Computed values

PBEsol gives VTiSiN (space group R3m) (external pressure of 1.5 GPa) a near-Fermi-level density of states (DOS, window half-width ≈ 0.2 eV) of 0.897 states/eV per atom and a mean magnitude of the group velocity on the Fermi surface of 3.192 10⁵ m/s.

PBEsol predicts that Cs2AgGaCl6 (space group P4/mmm) (at 1 GPa) has a volume of 25.7 Å³/atom.

HSE06 gives a sheet of GeSb2STe3 (+1.6% uniaxial strain along a shortest lattice vector, other dimensions held) a calculated minimum vertical band gap of 0.662 eV.

PBE predicts that Ta2VO6 (space group Cmmm) has a formation energy per atom of -2.63 eV per atom.

In experiments on C (Fd-3m), the shear modulus is 535 GPa (diamond), the Young's modulus is 1180 GPa (diamond, polycrystal, CVD), the C11 is 1076 GPa (diamond, single crystal, 293 K, ultrasonic), the C12 is 125 GPa (diamond, single crystal, 298 K, adiabatic), the C44 is 576 GPa (diamond, 300 K) and the Poisson's ratio is 0.07 (diamond, indenter). MACE-MPA-0 (machine-learned potential) gives C (space group Fd-3m) a Voigt–Reuss–Hill shear modulus of 401.3 GPa, a Young's modulus E in the Hill approximation of 876.9 GPa, a C11 of 738.1 GPa, a C12 of 169.1 GPa, a C44 of 505.3 GPa and a ν_VRH of 0.093.

PET-OMat-S+D3(BJ) (machine-learned potential) predicts that W2SSe3 (space group C2/m) ([010]–[100] shear strain: +4.5%) has a strain energy per atom of 1.984 meV/atom and a shear stress component of 0.676 GPa.

PBE+D3 gives InGa7Se4S4 (space group Cm) (+1% [010] uniaxial strain) a strain energy per atom of 0.550 meV/atom and a uniaxial tensile stress (negative in compression) of 0.729 GPa.

optB88-vdW gives tetragonal PTO (ε_biax = -1% in the (110) plane) (remark: doubtful) an electron band mass of 0.85 m_e.

PBEsol gives Li2CuBi (space group Fm-3m) (remark: without LO-TO splitting) a highest-frequency Γ mode without LO–TO splitting of 333 cm^-1.

PET-OMAD-S (machine-learned potential) gives Rb2SbNbO6 (space group Fm-3m) a bulk modulus B0 of 167 GPa.

PBE gives Na3Bi2PS6 (space group P-3m1) a density of 4.341 g/cm^3, an average distance from each atom to its closest neighbor of 2.790 angstrom, a unit-cell edge length a of 3.932 angstrom, a lattice parameter c of 20.29 angstrom and an avg. NN distance at the Na site (6 neighbors) of 2.920 angstrom.

revTPSS predicts that ZrTiGe2 (space group R-3m) (-0.8% [0001] uniaxial strain) has a calculated Eg of 0.00 eV.

PBEsol gives In4NPSb2 (space group R3m) a volume of 26.9 Å³/atom.

PBEsol gives Pb2TiSnO6 (space group P4mm) (ε_biax = +2% in the (001) plane) a volume of 13.2 Å³/atom.

SevenNet-0+D3(BJ) (machine-learned potential) gives cubic CsSnI3 (space group Pm-3m) a bulk modulus B0 of 16 GPa.

r2SCAN gives Ca2AsH (space group P-6m2) (external pressure of 6 GPa) a volume of 25.1 Å³/atom.

In experiments on unstrained CaS (Fm-3m), the highest zone-centre phonon is 229 cm⁻¹ (single crystal, infrared reflection). PET-OMat-S (machine-learned potential) predicts that rock-salt calcium sulphide (space group Fm-3m) (ε_biax = -1.2% in the (111) plane) (remark: without LO-TO splitting) has a highest-frequency Γ mode without LO–TO splitting of 225 cm^-1.

LDA+SOC gives WC-type tantalum mononitride a near-Fermi-level density of states (DOS, window half-width ≈ 0.2 eV) of 0.027 states/eV per atom.

PBE predicts that PtFeNi2 (space group Pmmm) (remark: not the ground state) has a near-Fermi-level density of states (DOS, window half-width ≈ 0.4 eV) of 1.302 states/eV per atom and a max. atomic spin moment ms of 3.030 μ_B.

PBE gives an ultrathin sheet of BiAsSe2Te a calculated Eg of 0.80 eV.

PBE gives InGaAl2N4 (space group Cm) (ε_biax = +0.8% in the (001) plane) a longest Al–X distance (X = first-shell neighbor) of 1.989 angstrom and a strain along the (001) plane normal of -0.610 %.

PBEsol predicts that Ge2SiN4 (space group Cc) (-1.5% biaxial strain in the (010) plane) has a half-trace of the in-plane stress tensor (compression negative) of -6.975 GPa.

PBEsol gives In2Al2S5O (space group C2) (-2% uniaxial strain along [100]) an electron band mass of 0.15 m_e.

GFN1-xTB (tight binding) predicts that Ga2PAs (space group Ima2) has a volume of 23.2 Å³/atom.